{"compound": "Te-I", "measured": "C33 = 71 GPa (single crystal), C44 = 31.2 GPa (trigonal, single crystal, constant electric field), Poisson's ratio = 0.33 (hexagonal), longitudinal speed of sound = 2610 m/s (hexagonal, 293 K), transverse speed of sound = 1.41 km/s (polycrystal, 98% dense, ultrasonic pulse-echo), Debye temperature = 153 K (low temperature limit)", "method": "DFT-r2SCAN", "elastic stiffness constant C33 [GPa]": 60.11, "elastic stiffness constant C44 [GPa]": 24.14, "VRH Poisson's ratio": 0.216, "aggregate compressional wave velocity VP [km s⁻¹]": 2.323, "transverse elastic wave velocity in the polycrystal [km s⁻¹]": 1.398, "Debye temperature derived from elastic moduli [K]": 139.2}
{"compound": "Pb2SnTiO6", "space_group": "P4/mmm", "system": "at 3 GPa", "method": "DFT-PBEsol", "V/N [Å³/atom]": 12.6}
{"compound": "PtMoSe4", "space_group": "P3m1", "method": "MS2", "remark": "doubtful", "DOS within ~0.2 eV of EF [states/eV per atom]": 0.214}
{"compound": "NiGa2O4", "space_group": "R3m", "system": "+2.25% uniaxial strain along [0001]", "method": "DFT-PBE", "max. atomic spin moment ms [Bohr magnetons]": 1.490, "strain energy Es [meV atom⁻¹]": 3.631, "σ_uniaxial (tensile > 0) [GPa]": 5.097}
{"compound": "Sn6As3I2Cl", "space_group": "C2/m", "method": "DFT-PBE", "lattice parameter a [Å]": 7.487, "b lattice parameter [Å]": 12.99, "lattice constant c [Å]": 7.943, "crystallographic density Dx [g/cc]": 5.559, "average nearest-neighbor distance ⟨dNN⟩ [Å]": 3.026, "lattice parameter β (conventional cell) [deg]": 108.4}
{"compound": "ScIn2N3", "space_group": "Cmc21", "method": "DFT-HSE06", "calculated lowest direct bandgap [eV]": 2.692}
{"compound": "PbTi2ZrO6", "space_group": "P4/mmm", "method": "SevenNet-0 (machine-learned potential)", "lowest Γ-point phonon frequency excluding acoustic modes (imaginary reported as negative) [1/cm]": -203.9}
{"compound": "β-NaS", "space_group": "P63/mmc", "method": "PBE+D3(BJ)", "calculated Eg [eV]": 1.26}